Computed values

r2SCAN run on Al1 C1 Nb1 Ti1 [P-6m2, no. 187] finished: volume per atom = 14.1 A^3/atom
PBE run on ordered Hg0.5Zn0.5Te [P3m1, no. 156], P3m1 order with 33% unlike pairs finished: length of lattice vector a = 4.537 Å, cell length c = 22.31 Å, density = 6.529 g/cm3, avg. NN distance r_NN = 2.742 Å
PBE run on GaAl2Sb3 [P3m1], +1.2% uniaxial strain along [0001] finished: average transverse strain = -0.224 %
PBEsol run on N1 Nb1 O3 Ti1 [P21, no. 4] finished: static dielectric constant = 28.8
HSE06@PBE run on OII-HfO2, -0.75% biaxial strain in the (100) plane finished: calculated direct band gap = 5.074 eV [expt.: unstrained HfO2 (monoclinic, P21/c): smallest direct gap 5.61 eV (powder, 300 K, diffuse reflectance)]
PBEsol run on NbCu [R-3m] finished: E_f = 0.26 eV atom⁻¹
PBEsol run on Pt3PdSi4 [Pmc21], -1.5% uniaxial strain along [100] finished: length of lattice vector a = 3.519 Å, b = 11.98 Å, cell length c = 5.600 Å, density = 11.31 g/cm3, avg. NN distance r_NN = 2.427 Å, shortest Pd nearest-neighbour distance = 2.437 Å
PBEsol run on SnSiO4 [Cc] finished: calculated band gap E_g = 2.99 eV
LDA run on Cr2 Te3 [R-3, no. 148], +2.4% uniaxial strain along [0001] finished: length of lattice vector a = 6.593 Å, cell length c = 17.52 Å, density = 7.356 g/cm3, avg. NN distance r_NN = 2.650 Å, shortest Te nearest-neighbour distance = 2.645 Å, d_max from Te to its first coordination shell = 2.669 Å [expt.: unstrained Cr2 Te3 (P-31c): density 7 g/cm³]
PBE+U run on rhodochrosite (MnCO3) [R-3c, no. 167], spins alternating (10-10) planes finished: maximum site-projected spin moment = 4.649 μB [expt.: MnCO3 (calcite, R-3c): ordered moment 5 μB (for Mn)]
r2SCAN run on δ′-Ti2N [I41/amd, no. 141] (remark: doubtful: it includes the strain energy of another functional's geometry) finished: E_f = -1.45 eV atom⁻¹ [expt.: Ti2N (P42/mnm): formation enthalpy -397.4 kJ/mol (handbook value quoted as experimental)]
SevenNet-0 (machine-learned potential) run on Ge2 Mg1 O6 Zn1 [R3, no. 146] finished: lowest zone-center optical phonon frequency (negative if imaginary) = 120.5 1/cm
r2SCAN run on In4GaAlP6 [Cm], +1.5% uniaxial strain along [100] finished: effective mass of electrons = 0.12 m_e
PBEsol run on CaC2-type SrC2, +1.5% uniaxial strain along [110] finished: lowest zone-center optical phonon frequency (negative if imaginary) = 176.6 1/cm
PBE run on ordered Zr0.5Ti0.5Ge [Amm2, no. 38] finished: d_max from Ge to its first coordination shell = 3.262 Å
PBE run on SnAl2 [Pnnm] finished: calculated band gap E_g = 0.00 eV
r2SCAN run on Au3PTe4 [I-42m] finished: density of states N(E) averaged over approximately E_F ± 0.2 eV = 0.278 states/eV per atom
MACE-MPA-0 (machine-learned potential) run on As1 Mn2 P1 Pb2 [Pmm2, no. 25] (remark: doubtful: it relaxed to a cell whose proportions differ from the given one's by over 8%) finished: bulk elastic modulus = 18 GPa
LDA run on Ga2 Ge1 Te4, two-dimensional (2D) nanosheet (remark: doubtful) finished: work function φ = 4.98 eV
PBEsol run on WSiC2 [I-42d], +2% biaxial strain in the (001) plane finished: calculated band gap E_g = 0.00 eV
r²SCANh run on O6 Sc1 Y3 [R3, no. 146] finished: calculated direct band gap = 6.106 eV
PBE run on TiVGe [Pnma] finished: length of lattice vector a = 6.664 Å, b = 3.386 Å, cell length c = 8.067 Å
PET-OMAD-S (machine-learned potential) run on Hf1 N5 Nb4 [I4/m, no. 87] finished: E_f = -1.38 eV atom⁻¹
PBEsol+D3(BJ) run on Al1 H4 Li1 [I41/a, no. 88] finished: volume per atom = 7.9 A^3/atom [expt.: Al1 H4 Li1 (P21/c): volume 11.47 Å³/atom (diffraction)]